First-principles data

crystal; space group; system; theory; remark; result; lab value
Hg₂SiS₄; I4̄, No. 82; bismuth-for-mercury substitution (site 2 of 2), 1/10 substitution; r2SCAN+D4; -; substitution energy 1.52 eV; -
VMnFeAl; F4̄3m, No. 216; -; PBEsol; without LO-TO splitting; maximum zone-center phonon frequency (no LO-TO splitting) 386 cm-1; -
ScSe5; Cmcm; sheet, 2 layers; r2SCAN+rVV10+SOC; doubtful; work function φ 5.73 eV; -
BaRh₂Zn₂; I4/mmm, No. 139; (1 0 0) surface, 6.7 Å thick film; HSE06; doubtful: it includes the strain energy of another functional's geometry; E_surf 1.05 J m⁻²; -
Ti3ZnCN; P-3m1; -; r2SCAN; -; "lattice constant a 3.049 Å; c lattice constant 18.19 Å"; -
SrPdZnSn₂; P4/nmm, No. 129; (1 0 0) surface, 6.8 Å thick film; r2SCAN; doubtful; DOS within ~0.2 eV of EF 0.598 states/eV per atom; -
LiAlSe₂; Pna2₁, No. 33; neutral selenium vacancy (site 1 of 2), periodic cell with 32 atoms; HSE06; -; "computed maximum bandgap in the neighbourhood of the Fermi energy 3.486 eV; computed gap between the highest occupied and lowest unoccupied levels 3.486 eV"; undoped LiAlSe2 (Pna21): band gap 3.6 eV (powder, optical band gap)
wurtzite CdSe; P6₃mc, No. 186; (101̄0) surface, 11.2 Å thick film; r2SCAN; -; electron affinity χ 4.40 eV; CdSe (wurtzite, P63mc): electron affinity 4.95 eV (300 K)
orthorhombic LaTiO₃; Pnma, No. 62; nickel-for-titanium substitution, 1/8 substitution; r2SCAN+rVV10; doubtful: the cell isn't fully relaxed; "DOS within ~0.4 eV of EF 0.291 states/eV per atom; electron spin polarization in an energy window around EF 63.72 %; net spin magnetization integrated over the cell 7.97 μ_B; highest spin moment of any atom 1.663 μ_B"; -
WPt2Ge3; Pmc21; -; r2SCAN; -; "lattice constant a 3.627 Å; lattice parameter b 9.375 Å; c lattice constant 5.625 Å"; -
Cs2HfCl4Br2; C2/m; -; HSE06; -; "lattice constant a 13.07 Å; lattice parameter b 7.540 Å; c lattice constant 6.419 Å; crystal density 3.917 g/cm³; ⟨dNN⟩ 2.779 Å; β angle of the conventional unit cell 88.88 degrees"; -
YAu4Zn3; R-3m; (10-10) surface, 5.1 Å film; PBEsol; -; work function φ 4.24 eV; -
NbMo; Fd3̄m, No. 227; (3 1 1) surface, 7.7 Å thick film; r2SCAN; -; work function φ 3.88 eV; -
TiHf₂NbO₈; Cmmm, No. 65; (1 0 0) surface, 10.1 Å thick film; r2SCAN; -; "⟨dNN⟩ 1.956 Å; geometric slab thickness excluding atomic radii 9.325 Å; minimum nearest-neighbour distance 1.886 Å"; -
InGa₅P₆; Pmm2, No. 25; aluminum-for-gallium substitution (site 1 of 3), with 5% aluminum; r2SCAN+D4; -; "computed maximum bandgap in the neighbourhood of the Fermi energy 1.733 eV; computed gap between the highest occupied and lowest unoccupied levels 1.733 eV"; -
YAuSi; Pnma; (001) surface, 7.7 Å film; PBEsol; -; E_surf 1.69 J m⁻²; -
Y6RhIn2; P-62m; neutral Y vacancy (14-fold site), 27-atom cell; r2SCAN+SOC; -; DOS within ~0.4 eV of EF 1.079 states/eV per atom; -
Ca2Ir2Al3; C2/m; -; PET-MAD-S 1.6 (machine-learned potential); -; V/N 19.9 Å3/atom; -
Ta₃Nb₅P₈; Cm, No. 8; neutral phosphorus on the niobium site (site 2 of 5), periodic cell with 32 atoms; r2SCAN+SOC; -; DOS within ~0.4 eV of EF 0.322 states/eV per atom; -
CaNiSb₂; P4/nmm, No. 129; (1 0 0) surface, 4.3 Å thick film; HSE06; doubtful: it includes the strain energy of another functional's geometry; E_surf 0.55 J m⁻²; -
IrAsSe; P2₁3, No. 198; -; HSE06; -; optical transition energy (median) 5.113 eV; -
BaAg₂InSe₄; I4̄2m, No. 121; (1 0 0) surface, 10.8 Å thick film; LDA; -; work function φ 5.80 eV; -
Ba5Nb4O15; P-3m1; -; HSE06; -; "computed maximum bandgap in the neighbourhood of the Fermi energy 4.161 eV; computed gap between the highest occupied and lowest unoccupied levels 4.161 eV"; band gap 3.8 eV
InGa₃P₃Sb; Pm, No. 6; silicon-for-indium substitution, 1/4 substitution; LDA; doubtful; substitution energy 0.33 eV; -
Hf2ZrNbN4; R-3m; -; PET-OMat-S (machine-learned potential); -; "elastic stiffness constant C44 176.2 GPa; Hill-averaged Poisson ratio 0.277; aggregate compressional wave velocity VP 6.335 km s⁻¹; aggregate shear-wave velocity VS 3.517 km s⁻¹; Debye temperature derived from elastic moduli 514.8 K"; -
CuTa₂O₆; P1̄, No. 2; (1 0 0) surface, 14.6 Å thick film; PBEsol+DMFT; not the ground state; "maximum long-time d-shell magnetic moment in the paramagnetic phase 0.861 μ_B; max. instantaneous d moment 0.945 μ_B"; -
Rh4Zn2SnSi; P4/mmm; neutral C interstitial, 32-atom cell; r2SCAN; -; DOS within ~0.4 eV of EF 0.295 states/eV per atom; -
IrPdSi₂; P2₁/m, No. 11; (0 1 0) surface, 10.5 Å thick film; r2SCAN+SOC; doubtful: it includes the strain energy of another functional's geometry; E_surf 1.93 J m⁻²; -
Cu₂CdHfS₄; Fmm2, No. 42; -; PBEsol; doubtful: it relaxed to a cell whose proportions differ from the given one's by over 8%; electron effective mass 0.67 m_0; -
Ti₂PtAl₃; Cmmm, No. 65; -; PET-OMAD-S (machine-learned potential); -; V/N 15.1 Å3/atom; -
AgBSe₂; I4̄2d, No. 122; (1 1 0) surface, 4.0 Å thick film; vdW-DF-C09; -; ionization potential 5.99 eV; -
Sr₂LiAg₃Al₂Se₈; P2, No. 3; -; SevenNet-0 (machine-learned potential); doubtful: it relaxed to a cell whose proportions differ from the given one's by over 8%; bulk modulus B0 31 GPa; -